First-principles data

- Sc3PdO (I4/mcm): r2SCAN O-site V_zz 0.19 ×10²¹ V/m², EFG asymmetry (O) 0.00, size of the O NMR quadrupolar coupling C_Q 0.116 MHz, highest O NQR frequency 0.035 MHz
- BaAuPuTe₃ (Cmcm, #63): r2SCAN+rVV10 atomic volume 32.3 Å3/atom
- Sr2FeScO5 (Cmc21): r2SCAN+U shifted to the HSE06 gap a-axis refractive index at 589 nm 2.05, index of refraction along b at a wavelength of 589 nm 2.01, refractive index along the c axis at 589 nm 2.00
- high-pressure hexagonal dilithium carbonate: r2SCAN calculated smallest valence-to-conduction band separation at the same k-point 4.96 eV; vs observed: Li2CO3 (C2/c): optical gap 7.5 eV (roughly, between 7.1 and 7.6 eV by the onset's assumed shape, at 295 K, by reflection electron energy loss spectroscopy)
- CH₃NH₃AsO₂·H₂O (P2₁, #4): r2SCAN+rVV10 avg. Bader vol. (C) 10.4 Å³, avg. Bader vol. (H) 3.8 Å³, avg. Bader vol. (As) 18.6 Å³, avg. Bader vol. (O) 17.4 Å³, avg. Bader vol. (N) 13.8 Å³
- HfCo₅ (F-43m, #216): r2SCAN nearest-neighbour Co–Co distance 2.36 Å, shortest Hf–Co distance 2.77 Å
- Sc₉Al₃O₂ (P-3m1, #164): r2SCAN n(Sc 3d) per atom summed over filled states 1.8, barycentre of the filled part of the Sc 3d band referenced to the Fermi energy -1.63 eV, n(Al 3p) per atom summed over filled states 2.8, barycentre of the filled part of the Al 3p band referenced to the Fermi energy -2.06 eV, n(O 2p) per atom summed over filled states 4.9, barycentre of the filled part of the O 2p band referenced to the Fermi energy -6.98 eV
- BaMn₂O(PO₄)₂ (C2, #5): GW (G₀W₀@r2SCAN) calculated smallest valence-to-conduction band separation at the same k-point 3.80 eV, calculated band gap in the presence of spin-orbit coupling 3.71 eV, separation of the spin-resolved valence band edges E_v↑ and E_v↓ 1.11 eV, absolute energy difference between the majority- and minority-spin CBMs 1.11 eV, quasiparticle renormalization factor Z at the VBM 0.72, CBM quasiparticle weight Z 0.72
- KBiGeS₃ (P2₁/m, #11): r2SCAN+rVV10 shortest Ge–S distance 2.30 Å, shortest Bi–S distance 2.76 Å, shortest K–S distance 3.21 Å
- In3O2F5 (Pnma): r2SCAN mean Bader charge on indium atoms 2.13 e, mean Bader charge on oxygen atoms -1.26 e, mean Bader charge on fluorine atoms -0.77 e
- Ti2AuO (Cmcm): r2SCAN DOS at the Fermi level (SOC included) 0.63 per eV per atom
- TlP₁₅ (P-1, #2): r2SCAN+rVV10 mean Bader charge on thallium atoms 0.56 e, mean Bader charge on phosphorus atoms -0.04 e
- LiPaCSe (R-3m, #166): r2SCAN Se-site V_zz 4.28 ×10²¹ V/m², EFG asymmetry (Se) 0.00
- Pd₂ZnAl₈ (C2/m, #12): r2SCAN intensity reflection coefficient at 450 nm 72 %, intensity reflection coefficient at 550 nm 67 %, intensity reflection coefficient at 633 nm 67 %, intensity reflection coefficient at 650 nm 68 %
- K2SrHfH8 (I-4): r2SCAN Sr-site V_zz 3.33 ×10²¹ V/m², EFG asymmetry (Sr) 0.00, size of the Sr NMR quadrupolar coupling C_Q 24.6 MHz, highest Sr NQR frequency 4.09 MHz, Hf-site V_zz -21.0 ×10²¹ V/m², EFG asymmetry (Hf) 0.00
- Ag₂Te₃ (Fdd2, #43): r2SCAN+rVV10 mass per unit volume 7.53 g/cm3
- LiCl5 (Cm): r2SCAN+rVV10 shifted to the HSE06 gap refractive index n (λ → ∞) 1.88, optical dielectric constant 3.54, index of refraction n for 589 nm light 1.96, double refraction at long wavelengths 0.727, optical anisotropy Δn (589 nm) 0.870, E_onset (direct absorption, α = 1/μm) 3.86 eV
- Pr5C2Cl9 (P-1): HSE06 (remark: 4f levels left out) calculated bandgap 2.24 eV
- La₃IrIn (Cmmm, #65): r2SCAN orbital-resolved DOS at E_F for La 5d (eV⁻¹ per La atom) 0.64, orbital-resolved DOS at E_F for La 4f (eV⁻¹ per La atom) 0.076, orbital-resolved DOS at E_F for Ir 5d (eV⁻¹ per Ir atom) 0.15, orbital-resolved DOS at E_F for In 5s (eV⁻¹ per In atom) 0.013, orbital-resolved DOS at E_F for In 5p (eV⁻¹ per In atom) 0.31
- barium monosulfide (P6₃/mmc, #194): r2SCAN+rVV10 conduction-band effective mass 0.59 m_0
- MgZrRhPd (F-43m, #216): r2SCAN CIELAB lightness L* 70, CIELAB a* 1, b* coordinate in CIELAB colour space -3, CIELAB chroma 3
- AgZn6Ga5 (Pmmm): r2SCAN atomic volume 16.7 Å3/atom
- Pd3Ag7 (C2/m): r2SCAN shear modulus 37.5 GPa, Young's modulus (Y) 102 GPa, Poisson's ratio 0.36, mass per unit volume 10.8 g/cm3, bulk modulus of elasticity 125 GPa, universal anisotropy 1.4
- VRuIr₆ (P4/mmm, #123), 193Ir Mössbauer spectrum: r2SCAN mean IS (vs. metallic Ir) 0.55 mm/s